crystal & space group & measured & theory & volume [Å³/atom] \\
\hline
LiBaGaP$_{2}$ & I$\bar{4}$m2 & - & MACE-MPA-0 (machine-learned potential) & 21.9 \\
elemental selenium & P3$_{1}$21 & volume 27.10 Å³/atom (diffraction) & PBE+D3(BJ) & 24.5 \\
BaTiTe3 & P63/mmc & - & MACE-MPA-0 (machine-learned potential) & 31.8 \\
ScInN$_{2}$ & P4/mmm & - & PBEsol & 12.1 \\
rutile vanadium(IV) oxide & - & volume 9.77 Å³/atom (diffraction) & MACE-MPA-0 (machine-learned potential) & 10.3 \\
L12 Pt$_{3}$Zn & Pm$\bar{3}$m & volume 14.75 Å³/atom (diffraction) & PET-OMat-S (machine-learned potential) & 15.1 \\
Nb$_{4}$AsP$_{3}$ & Cm & - & PBE & 16.4 \\
dihafnium sulfide & P6$_{3}$/mmc & - & PBE & 19.5 \\